{"compound": "V₂CAs", "space_group": "#194", "method": "HSE06+D3", "lattice constant a [Å]": 3.037, "lattice constant c [Å]": 11.014, "measured": "a = 3.11, c = 11.3 Å (MAX phase)"}
{"compound": "tin thiohypodiphosphate", "space_group": "#7", "method": "r2SCAN+rVV10", "formation energy [eV per atom]": -0.43}
{"compound": "dimorphite (tetraarsenic trisulfide)", "method": "MS2", "elastic constant C33 [GPa]": 6.8, "elastic constant C44 [GPa]": 3.3, "elastic constant C66 [GPa]": 2.5}
{"compound": "tetragonal dimanganese boride", "space_group": "#140", "method": "r2SCAN+rVV10", "spin moment of Mn [μB]": 2.58, "spin moment of B [μB]": 0.01}
{"compound": "yttrium orthovanadate", "space_group": "#141", "method": "HSEsol", "remark": "the highest polar mode's", "TO phonon at Γ [cm⁻¹]": 846}
{"compound": "zinc disulfide", "space_group": "#205", "method": "r2SCAN+D4", "formation energy [eV per atom]": -0.54}
{"compound": "nantokite (copper(I) chloride)", "method": "optB86b-vdW", "lattice constant a [Å]": 5.368, "measured": "a = 5.416 Å (nantokite)"}
{"compound": "BaFeSi₄O₁₀", "space_group": "#130", "method": "B3LYP", "bulk modulus [GPa]": 85, "measured": "bulk modulus 62 GPa (gillespite I (tetragonal), single crystal, isothermal, static compression)"}
{"compound": "Hg3Se2Br2", "space_group": "C2/m", "method": "vdW-DF2", "calculated band gap [eV]": 0.90, "measured": "band gap 2.22 eV (direct)"}
{"compound": "tetragonal bismuth oxide iodide", "method": "PBE", "lattice constant a [Å]": 4.033, "lattice constant c [Å]": 10.438, "measured": "a = 3.994, c = 9.149 Å (PbFCl type, 298 K)"}
{"compound": "B1 lithium chloride", "method": "HSEsol", "remark": "of the electrons alone, at long wavelengths", "refractive index": 1.71, "birefringence": 0.000, "measured": "refractive index 1.662 (at 589 nm, 298 K)"}
{"compound": "Li2In2GeSe6", "space_group": "Cc", "system": "on the r2SCAN+rVV10 structure", "method": "QSGW", "calculated least direct gap [eV]": 3.16, "measured": "band gap 2.3 eV (powder)"}
{"compound": "USi3", "space_group": "Pm-3m", "method": "PBE", "volume [Å³ per atom]": 16.3, "measured": "volume 16.44 Å³/atom (diffraction)"}
{"compound": "zinc-blende InSb", "space_group": "F-43m", "method": "PBEsol", "longitudinal speed of sound [km/s]": 3.53, "transverse speed of sound [km/s]": 1.92, "Debye temperature [K]": 194, "measured": "longitudinal speed of sound 3.66 km/s (298 K), transverse speed of sound 1.91 km/s (293 K), Debye temperature 208 K (zincblende, from elastic constants, referred to 0 K)"}
{"compound": "CsHoZnTe3", "space_group": "Cmcm", "method": "r2SCAN+rVV10, corrected for spin-orbit coupling", "remark": "4f levels left out", "calculated least direct gap [eV]": 1.47, "measured": "band gap 2.12 eV (orthorhombic, approximate)"}
{"compound": "CdI2-type cobalt bromide", "method": "B3LYP", "remark": "it relaxed far from the starting structure", "formation energy [eV per atom]": -0.91, "measured": "formation enthalpy -55 kcal/mol (CdI2 type)"}
{"compound": "C15 ZrMo₂", "method": "r2SCAN", "elastic constant C44 [GPa]": 67.0, "elastic constant C66 [GPa]": 67.0}
{"compound": "orthorhombic copper monotelluride", "method": "LDA", "longitudinal speed of sound [km/s]": 2.81, "transverse speed of sound [km/s]": 1.58, "Debye temperature [K]": 184}
{"compound": "α-arsenic tritelluride", "space_group": "#12", "method": "optB88-vdW", "lattice constant a [Å]": 14.569, "lattice constant b [Å]": 4.096, "lattice constant c [Å]": 10.061, "cell angle β [degrees]": 96.03, "measured": "a = 14.4 Å (300 K, on the paper's own axes)"}
{"compound": "alpha-germanium monosulfide", "system": "on the r2SCAN+rVV10 structure", "method": "QSGW", "calculated band gap [eV]": 2.05, "measured": "band gap 1.65 eV"}
{"compound": "cerium monosilicide", "space_group": "#62", "method": "vdW-DF-cx", "lattice constant a [Å]": 8.145, "lattice constant b [Å]": 3.851, "lattice constant c [Å]": 5.779, "measured": "a = 8.301, b = 3.966, c = 5.965 Å (295 K, neutron powder diffraction, on the paper's own axes)"}
{"compound": "layered perovskite distrontium ruthenate", "method": "PBE0", "isotropic shear modulus [GPa]": 78.1, "isotropic Young's modulus [GPa]": 199, "isotropic Poisson's ratio": 0.273, "elastic constant C11 [GPa]": 308, "elastic constant C12 [GPa]": 76.4, "elastic constant C13 [GPa]": 72.4, "measured": "shear modulus 66.79 GPa (single crystal, 295 K), C11 232 GPa (single crystal, 300 K, resonant ultrasound spectroscopy), C12 106 GPa (single crystal, 300 K, resonant ultrasound spectroscopy), C13 85 GPa (tetragonal layered perovskite, single crystal, 4 K, resonant ultrasound spectroscopy)"}
{"compound": "Cr₅B₃", "space_group": "#140", "method": "revTPSS", "volume [Å³ per atom]": 9.0, "measured": "volume 9.18 Å³/atom (diffraction)"}
{"compound": "YInO3", "space_group": "P63cm", "method": "PBE+D3", "formation energy [eV per atom]": -2.64}
{"compound": "rutile manganese(II) fluoride", "method": "PBEsol", "lattice constant a [Å]": 4.857, "lattice constant c [Å]": 3.275, "measured": "a = 4.873 Å (rutile)"}
{"compound": "strontium magnesium fluoride", "space_group": "#4", "system": "on the r2SCAN structure", "method": "r2SCANh", "calculated least direct gap [eV]": 8.76}
{"compound": "wurtz-stannite copper zinc silicon sulfide", "method": "HSE06", "volume [Å³ per atom]": 18.3, "measured": "volume 18.26 Å³/atom (296 K, diffraction)"}
{"compound": "MAX-phase Ti₂GeC", "method": "LDA", "elastic constant C33 [GPa]": 326, "elastic constant C44 [GPa]": 136, "elastic constant C66 [GPa]": 117}
{"compound": "manganese distannide", "space_group": "#140", "method": "r2SCAN, corrected for spin-orbit coupling", "formation energy [eV per atom]": 0.02, "measured": "formation enthalpy -27.4 kJ/mol (tetragonal, 298 K)"}
{"compound": "Mg3Al2Si3O12", "space_group": "Ia-3d", "method": "RPBE", "elastic constant C33 [GPa]": 248, "elastic constant C44 [GPa]": 75.2, "elastic constant C66 [GPa]": 75.2, "measured": "C44 92 GPa (pyrope, single crystal, 298 K, adiabatic)"}
{"compound": "CrBr3", "space_group": "R-3", "method": "RPBE", "remark": "it relaxed far from the starting structure; without LO-TO splitting", "highest zone-center phonon [cm⁻¹]": 279, "measured": "highest zone-centre phonon 278 cm⁻¹ (rhombohedral BiI3 type, single crystal, Raman spectroscopy)"}
{"compound": "EuZn₂P₂", "space_group": "#164", "method": "HSE06", "calculated least direct gap [eV]": 1.40}